r²SCAN gives CaC2 (C2/m, no. 12) an average volume per atom of 16.2 Å3/atom. When CaC2 (P-1) is measured, the volume is 16.32 Å³/atom (diffraction). r2SCAN+rVV10 predicts that TiBr2Cl (P-1, no. 2) has a magnetic moment per atom of 0.00 μ_B/atom. r2SCAN+rVV10 gives Cu2GaTe3 (Cc, no. 9) a shear modulus of 20 GPa and a Young's modulus E of 54 GPa. r²SCAN predicts that SrThV2O8 (I-4m2, no. 119) has a calculated Eg (direct) of 3.46 eV.